First-principles data

A cobalt substitutional on arsenic (site 1 of 2) in monoclinic arsenic triselenide (on 1 of 16 sublattice sites) was studied in HSE06+D3(BJ), where its calculated maximum bandgap in the neighbourhood of the Fermi energy equals 1.574 eV and its calculated energy gap between occupied and unoccupied states equals 1.574 eV. In the lab, undoped As2Se3 (P21/c) shows a band gap of 2.1 eV (crystalline).
Within BEEF-vdW, Sr2SbBr (space group R-3m) is found to have a formation energy of -1.57 eV atom⁻¹.
La3Sc3As2S (space group Cm) was studied in r2SCAN+rVV10 (remark: doubtful: the cell and its end members may not have kept one structure), where its enthalpy of mixing ΔH_mix from the C2/m end members Sc6As2S and La6As2S equals 28.57 meV atom⁻¹.
Within optPBE-vdW, the (010) surface of LaN2 (space group C2/c) (6.1 Å film) is found to have a near-Fermi-level density of states (DOS, window half-width ≈ 0.2 eV) of 0.550 states/eV per atom.
Within DFT-LDA, HfZrNi2Ge4 (space group P4mm) is found to have a near-Fermi-level density of states (DOS, window half-width ≈ 0.4 eV) of 0.630 states/eV per atom.
Within DFT (PBEsol), Pd substituting for Pt (12-fold site) in CrPt5As (space group P4/mmm) (1 in 20) is found to have a near-Fermi-level density of states (DOS, window half-width ≈ 0.4 eV) of 0.757 states/eV per atom, a spin polarization near the Fermi level of 68.46 %, a net spin magnetization integrated over the cell of 12.73 μ_B and a largest single-site spin moment (m_max) of 2.946 μ_B.
Within DFT-LDA, a chlorine substitutional on tellurium (site 2 of 2) in scandium monotelluride (space group P63/mmc) (on 1 of 16 sublattice sites) is found to have a near-Fermi-level density of states (DOS, window half-width ≈ 0.4 eV) of 0.667 states/eV per atom.
nickel germanide (space group P6/mmm) was studied in DFT (r2SCAN), where its volume equals 13.9 A^3/atom. When NiGe (Pnma) is measured, the volume is 13.40 Å³/atom (diffraction).